First-principles data

Formula	Symmetry	System	Functional	Result	lab value
Pt2NiSi3 (platinum nickel silicide)	R3m, No. 160	-1% equibiaxial strain in (11-20)	GGA-PBEsol	density of states within about 0.2 eV of the Fermi energy 0.405 states/eV per atom; total energy per atom referenced to zero strain 1.398 meV atom⁻¹; avg. in-plane stress (+ = tension) -1.554 GPa	-
C18H8N4O2	C2/m, No. 12	at 2 GPa	HSE06+D3	lattice parameter a 10.12 Å; lattice parameter b 15.71 Å; unit-cell edge length c 3.616 Å; D_calc 1.809 g/cm³; average nearest-neighbour interatomic distance 1.198 Å; shortest C–neighbor distance in the first coordination shell 1.081 Å	C18H8N4O2 (C2/m): a = 10.591, b = 16.035, c = 3.802 Å (296 K, X-ray diffraction, on the paper's own axes)
Sn13C	I-4m2	-	r²SCAN	computed energy band gap 0.0 eV	-
CH3Br	P21/c, No. 14	-	PET-OMat-S+D3(BJ) (machine-learned potential)	V/N 14 A^3/atom	-